First-principles data

formula & symmetry & case & measured & method & remark & result \\
\hline
rutile vanadium dioxide (1 0 0) & P4$_2$/mnm & 6.9 Å film & VO2 (P21/c): work function = 4.81 eV & DFT (PBE) & - & work function 5.74 eV \\
cubic ZrPtGe (1 1 0) & F$\bar{4}$3m & 10.8 Å film & - & HSE06 hybrid DFT & - & electron affinity 3.73 eV \\
orthorhombic ordered Ge$_{0.25}$Si$_{0.75}$O$_2$ & Cmmm & neutral interstitial O, 24-atom cell, from the pure elements & - & AM05 & doubtful: it includes the strain energy of another functional's geometry & defect formation energy 4.20 eV \\
cubic K (potassium) & Im$\bar{3}$m & (0 0 1) face, 13.0 Å film & K (Im-3m): work function = 2.22 eV (average over surfaces) & DFT-LDA & - & work function 1.14 eV \\
monoclinic RbBSe$_3$ & P2$_1$/c & - & a = 7.279, b = 12.385, c = 6.169 Å (X-ray diffraction, on the paper's own axes) & r2SCAN meta-GGA & - & lattice constant a 7.358 Å; lattice constant b 12.50 Å; lattice constant c 6.224 Å; density 3.994 g/cm³; mean distance to the nearest neighbour 2.354 Å; β of the conventional cell 104.6 ° \\
rhombohedral MgCdGa$_4$O$_8$ & R3m & - & - & WC & doubtful & hole mass (harmonic mean over directions) 2.755 m_e \\
Ga2AlP2As & P3m1 & Se substituting for As, 1 in 4 & - & PET-OMat-S (machine-learned potential) & - & substitution energy -0.21 eV \\
Mo (molybdenum) & - & (0 0 1) face, 11.0 Å film & Mo (Im-3m): mean surface energy = 1.96 J/m² (solid-vapor, at the melting point) & EAM (force field) & - & surface energy 2.47 J/m² \\
orthorhombic ordered Mo$_{0.75}$W$_{0.25}$Si$_2$ (0 1 0) & Immm & 11.7 Å film & - & DFT (PBEsol) & - & work function 4.48 eV \\
InGaO3 & R32 & Pb substituting for Ga, 1 in 8 & - & PBE+D3(BJ) & doubtful: it includes the strain energy of another functional's geometry & substitution energy 3.02 eV \\
trigonal GeSi$_2$C$_2$Sn & P3m1 & neutral H interstitial, 24-atom cell & - & DFT (PBEsol) & - & largest shift of a host atom 0.217 Å \\
trigonal WMo$_3$S$_4$Se$_4$ & P3m1 & neutral Mo vacancy defect (next to 6 Se), 36-atom cell & - & DFT-LDA & - & calculated gap between filled and empty levels 0.000 eV \\
hexagonal BN (boron nitride) & P$\bar{6}$m2 & neutral B vacancy defect (site 2 of 2), 48-atom cell & - & r2SCAN meta-GGA & - & net spin moment of the cell 3 μB; largest spin moment on one atom 0.446 μB \\
monoclinic ZrVNi$_4$ (1 0 0) & C2/m & 11.7 Å film & - & DFT-LDA & - & density of states within about 0.2 eV of the Fermi level 0.795 states/eV per atom \\
rhombohedral NaTaN$_2$ (11$\bar{2}$0) & R$\bar{3}$m & 9.3 Å film & - & DFT (PBEsol) & - & ionization potential 3.82 eV \\
orthorhombic ordered Hf$_{0.5}$Ti$_{0.5}$Si$_2$ & F222 & neutral antisite Ti on the Hf sublattice, 36-atom cell & - & DFT (PBE) & - & density of states within about 0.4 eV of the Fermi level 0.340 states/eV per atom \\
Ga2SeS & Pmn21 & - & - & PBE0@PBE & - & calculated band gap 2.96 eV \\
orthorhombic tridymite (silica) & C222$_1$ & (1 1 0) face, 4.4 Å film & SiO2 (amorphous): mean surface energy = 0.259 J/m² (296 K, surface enthalpy, dried precipitated silica gel, heat of solution calorimetry) & DFT-LDA & doubtful: it includes the strain energy of another functional's geometry & surface energy 0.66 J/m² \\
orthorhombic NbO$_2$ (niobium dioxide) & Fddd & - & NbO2 (I41/a): volume = 11.69 Å³/atom (diffraction) & PET-OMat-S (machine-learned potential) & - & volume 12.4 Å³ per atom \\
monoclinic TiNbGe$_2$Si$_2$ (1 0 0) & C2 & 8.6 Å film & - & DFT (PBEsol) & - & calculated band gap 0.00 eV \\
tetragonal TaNbN & P4/nmm & - & - & DFT (PBE) & - & energy of formation -0.69 eV per atom \\
trigonal CuZnO$_2$ & P3m1 & - & - & r2SCAN meta-GGA & - & density of states within about 0.4 eV of the Fermi level 0.753 states/eV per atom \\
orthorhombic YRe$_2$SiC & Cmcm & - & - & revPBE & - & energy of formation -0.50 eV per atom \\
TaPbSe2 & P-6m2 & (11-20) surface, 3.5 Å film & - & DFT (PBE) & - & surface energy 0.72 J/m² \\